trigonal ordered Mg0.5Zn0.5O (P3m1), +2% (11-20) biaxial strain
functional: HSE06@PBE
calculated smallest direct gap: 3.415 eV
experiment: Mg0.5Zn0.5O (alloy, P63mc): band gap = 4.5 eV (film)

cubic ordered Cs0.5K0.5 (Pm-3m), (001) in-plane biaxial strain of -3%, no out-of-plane cell relaxation
functional: PET-OMat-S (machine-learned potential)
strain-induced change in total energy: 3.717 meV/atom
mean in-plane stress σ∥ (positive = tensile): -0.249 GPa

HfTa2C2Si (P-3m1), at 5 GPa
functional: vdW-DF-cx
density of electronic states g(E) within roughly 0.2 eV on either side of the Fermi level: 0.573 states/eV per atom

orthorhombic NaVSiO4 (Cmcm)
functional: PBE+U
cell length a: 5.435 Å
unit cell dimension b: 8.558 Å
lattice constant c: 6.699 Å